At the DFT (PBEsol) level, In2NSb in R3m shows a ρ_calc of 6.483 g/cm^3, a mean distance to the closest neighbouring atom of 2.345 Å, an a of 3.858 Å, a lattice parameter c of 21.79 Å and a ⟨d⟩ from the N site to its 4 NNs of 2.252 Å.
At the PBE+D3(BJ) level, NaAuClI in Pmm2 shows a conduction-band effective mass of 0.24 m_e.
At the PBE+rVV10L level, L12 La3In (remark: without LO-TO splitting) shows a highest phonon wavenumber at q = 0 (without LO–TO splitting) of 104 1/cm.
According to GW (G₀W₀@PBE), Li2BiNbO6 in R-3 (+1% isotropic strain within the (0001) plane) has a calculated energy gap of 2.17 eV.
At the DFT-LDA level, Mn2HfTiO6 in R3 (+1% isotropic strain within the (0001) plane) shows a magnetization M of 0.00 μ_B/atom.
According to r2SCAN meta-GGA, Pb3ZrTi2O9 in Pmm2 has a mean atomic volume of 13.6 A^3/atom.
At the PBE+U level, K2FeF5 in C2/m shows a formation enthalpy of -2.93 eV atom⁻¹.
At the DFT (PBEsol) level, Ge13Si in R3m (-1.5% isotropic strain within the (10-10) plane) shows an E(ε) − E(0) of 5.196 meV atom⁻¹ and a half-trace of the in-plane stress tensor (compression negative) of -2.505 GPa.
According to DFT (PBE), TiWCN in Pmm2 has a ρ_calc of 10.34 g/cm^3, a mean distance to the closest neighbouring atom of 2.161 Å, an a of 2.796 Å, a b of 2.914 Å, a lattice parameter c of 5.080 Å and a ⟨d⟩ from the Ti site to its 6 NNs of 2.208 Å.
According to SevenNet-l3i5 (machine-learned potential), ZnSnPAs in I212121 has a VRH shear modulus G of 24.58 GPa and an aggregate Young's modulus Y (VRH) of 64.73 GPa.
According to DFT-LDA, Si4C3Ge in Pmm2 (at 2 GPa) has an electronic density of states near the Fermi level (within about 0.2 eV) of 0.119 states/eV per atom.
At the PET-OMat-S (machine-learned potential) level, TiMoN2 in P-3m1 shows a second-order elastic constant C44 of 210.8 GPa, a Poisson's ratio from the Hill-averaged bulk and shear moduli of 0.246, a longitudinal acoustic velocity (polycrystalline average) of 8.676 km/s, a transverse acoustic velocity vT in polycrystalline form of 5.033 km/s and a Debye characteristic temperature from elastic data of 774.0 K.
At the PET-OMat-S (machine-learned potential) level, Au5Ni3Sn8 in P-3m1 (remark: without LO-TO splitting) shows a highest phonon wavenumber at q = 0 (without LO–TO splitting) of 225 1/cm.
In the lab, Zr0.5Ti0.5Se2 (P2/m) shows a volume of 23.13 Å³/atom (diffraction). According to DFT (PBE), ordered Zr0.5Ti0.5Se2 in P-4m2 has a mean atomic volume of 23.0 A^3/atom.
When unstrained SrSi2 (P4332) is measured, the volume is 23.04 Å³/atom (diffraction). At the SevenNet-0 (machine-learned potential) level, strontium disilicide (SrSi2) in P4132 (+0.75% isotropic strain within the (001) plane) shows a mean atomic volume of 23.6 A^3/atom.
At the DFT (PBEsol) level, Pd6Si2Ge in P-6 shows a mean atomic volume of 14.2 A^3/atom.